Computed values

1. HgPb₂S₃ [Immm]: DFT-PBE volume per atom 25.3 Å^3/atom
2. SnCdSSe [P4/mmm]: DFT-PBEsol volume per atom 23.0 Å^3/atom
3. MgPbSSe [P3m1]: DFT (LDA) volume per atom 29.8 Å^3/atom
4. Sn₃Ge₂Si [Imm2]: PET-OMat-S (machine-learned potential) volume per atom 29.1 Å^3/atom
5. Zr₂SrBaO₆ [Cmcm], (001) biaxial strain, ε = -0.8%: rigid-ion Morse (force field) volume per atom 14.3 Å^3/atom
6. B4 magnesia: DFT-PBE volume per atom 12.1 Å^3/atom [expt.: MgO (Fm-3m): volume = 9.34 Å³/atom (diffraction)]
7. ZnSn₂CdO₄ [Imm2], under an applied pressure of 6 GPa: DFT (LDA) volume per atom 14.1 Å^3/atom
8. GeSi₄C₄Sn [Imm2], (001) biaxial strain, ε = -1.5%: PET-OMat-S (machine-learned potential) volume per atom 13.1 Å^3/atom